crystal & space group & system & functional & cell volume per atom [Å³/atom] & expt. \\
\hline
8H-SiC & P6$_{3}$mc, no. 186 & initialized in form 1 of P63mc & non-SCC DFTB (tight binding) & 10.5 & volume = 10.34 Å³/atom (8-layer polytype, diffraction) \\
Mg$_{14}$WGa & Amm2, no. 38 & - & GGA-PBEsol & 20.6 & - \\